At the GGA-PBE level, an ordered Hf0.5Zr0.5O2(100) slab (P21) (5.0 Å thick film) shows an ionization potential of 7.33 eV. According to PBEsol+D3, a rh-In2O3(0001) slab (4.8 Å thick film) has an ionization potential of 5.80 eV. Experimentally, In2O3 (Ia-3) has an ionisation energy of 8.15 eV. According to HSE03, a 2D sheet of SnSiSSe3 (remark: doubtful) has an ionization potential of 6.21 eV. At the GGA-PBE level, a SnGe2SeTe2(010) slab (Cm) (4.2 Å thick film) shows an ionization potential of 4.65 eV. According to HSE06@PBE, a 2D sheet of ordered MoS0.5Se1.5 (P2/m) (3L) (remark: doubtful) has an ionization potential of 4.95 eV. According to PBEsol+D3(BJ), a 2D sheet of ordered Mg0.5Hg0.5I2 (P21/m) (2L) has an ionization potential of 6.16 eV. According to r²SCAN, an Y2MgC2(11-20) slab (P-6m2) (7.5 Å thick film) has an ionization potential of 2.86 eV. According to GGA-PBEsol, a 2D sheet of Bi2Sb2SeTe5 (remark: doubtful) has an ionization potential of 5.17 eV. According to LDA, a 2D sheet of β-MgCl2 (P-3m1) (4L) has an ionization potential of 8.21 eV. According to LDA, a 2D sheet of γ-InSe (1-layer) has an ionization potential of 6.22 eV. According to PBE+D3(BJ), a sheet of InOCl (Pmmn) (2 layers) has an ionization potential of 7.68 eV. At the r²SCAN level, a zinc-blende MgTe(110) slab (11.5 Å thick film) shows an ionization potential of 6.08 eV. According to r²SCAN, a 2D sheet of WS2 (P63/mmc) (1-layer) has an ionization potential of 5.86 eV. Measurements on WS2 (R3m) find an ionisation energy of 5.74 eV (film, 1 layer). According to GGA-PBE, an ordered Sn0.5Ge0.5O2(100) slab (Cmmm) (6.5 Å thick film) has an ionization potential of 8.12 eV. According to GGA-PBEsol, the (11-20) surface of SiGe (R-3m) (3.9 Å film, hydrogen-capped) has an ionization potential of 4.97 eV. At the r²SCAN level, a NbTaO5(010) slab (P21/m) (7.7 Å thick film) shows an ionization potential of 6.77 eV.